DFT results

Formula; Symmetry; Functional; BR (300 K, r2SCAN) [GPa]; observed
Sc6IrO12; No. 148; r2SCAN, Reuss's bound at 300 K; 171.2; -
zircon-type LuVO4; I41/amd; r2SCAN, Reuss's bound at 300 K; 144.9; bulk modulus 147 GPa (powder, high-pressure X-ray diffraction in methanol-ethanol)
CaAs2O6; P-31m; r2SCAN, Reuss's bound at 300 K; 116.1; -
orthorhombic CaZrO3; Pnma; r2SCAN, Reuss's bound at 300 K; 157.0; bulk modulus 154 GPa
Be6SiO8; P-42m; r2SCAN, Reuss's bound at 300 K; 185.8; -
FeAlN2; No. 33; r2SCAN, Reuss's bound at 300 K; 189.0; -
Ta3V3C; No. 141; r2SCAN, Reuss's bound at 300 K; 190.8; -
BeB2O4; No. 148; r2SCAN, Reuss's bound at 300 K; 256.5; -
TiNiB; No. 63; r2SCAN, Reuss's bound at 300 K; 209.6; -
NdAg2Ge2; No. 139; r2SCAN, Reuss's bound at 300 K; 84.9; -
L12 Ni3Sn; -; r2SCAN, Reuss's bound at 300 K; 176.7; -
CoO2; No. 60; r2SCAN, Reuss's bound at 300 K; 247.0; -
CaZr(BO3)2; No. 148; r2SCAN, Reuss's bound at 300 K; 111.0; -
Os11IrSi12; No. 123; r2SCAN, Reuss's bound at 300 K; 302.6; -
YB4; No. 127; r2SCAN, Reuss's bound at 300 K; 175.7; bulk modulus 185 GPa (powder, high-pressure X-ray diffraction)
LiCa3Al6O12; No. 160; r2SCAN, Reuss's bound at 300 K; 46.1; -
Al4B6O15; R3; r2SCAN, Reuss's bound at 300 K; 100.4; -
ZrW2N4; No. 9; r2SCAN, Reuss's bound at 300 K; 268.2; -
MgHgO2; R-3m; r2SCAN, Reuss's bound at 300 K; 91.1; -
ZrMo2N4; No. 9; r2SCAN, Reuss's bound at 300 K; 252.5; -
perovskite PrScO3; -; r2SCAN, Reuss's bound at 300 K; 164.9; -
UCo; No. 199; r2SCAN, Reuss's bound at 300 K; 204.5; -
ScRh(BO3)2; R-3; r2SCAN, Reuss's bound at 300 K; 184.0; -
MgAs2O6; No. 162; r2SCAN, Reuss's bound at 300 K; 131.5; -